- Mn2Co4AlGe [P4/mmm], -1.5% uniaxial strain along [001]: PBEsol+DMFT maximum long-time d-shell magnetic moment in the paramagnetic phase 3.349 μ_B, largest instantaneous d-electron local moment 3.543 μ_B
- Rb2TeSeS4 [P1], +2.4% uniaxial strain along [001], other dimensions held: DFT (r2SCAN) electron band mass 0.76 m₀
- orthorhombic silicon diselenide, -1.5% biaxial strain in the (001) plane: r2SCAN+D3(BJ) mean atomic volume 27 Å³/atom [experiment: unstrained SiSe2 (Ibam): volume 28.25 Å³/atom (diffraction)]
- WNiCoCu [F-43m]: MGGAC (remark: doubtful) magnetization M 0.5 μB/atom
- B2 TiRu [Pm-3m], +6.75% shear strain between [110] and [001]: DFT-PBEsol (remark: doubtful: two programs disagree under PBEsol) optical constant n at 589 nm 4.987, extinction coefficient k at 193 nm 2.647
- Pb2Mg6Se4Te3S [Fmm2], -3% biaxial strain in the (001) plane: hybrid DFT (HSE06) mean atomic volume 31 Å³/atom
- Ba2Ag4InSi3 [P-4m2]: r2SCAN+rVV10+SOC DOS within ~0.2 eV of EF 0.458 states/eV per atom
- LuAg4 [I4/m]: BEEF-vdW mean atomic volume 20 Å³/atom [experiment: volume 18.50 Å³/atom (diffraction)]
- dreyerite (bismuth vanadate), +0.75% uniaxial strain along [001]: hybrid DFT (HSE06) mean atomic volume 14 Å³/atom [experiment: unstrained BiVO4 (I41/amd): volume 14.63 Å³/atom (diffraction)]
- MnCoNiAu6 [Cm]: DFT-PBEsol calculated E_gap 0.0 eV
- C6Cl4S4 [P2_1/c]: HSE06+D3(BJ) calculated E_gap 2.0 eV
- BaPdAgBiSb [Pma2], at 1.5 GPa: DFT (r2SCAN) DOS within ~0.4 eV of EF 0.384 states/eV per atom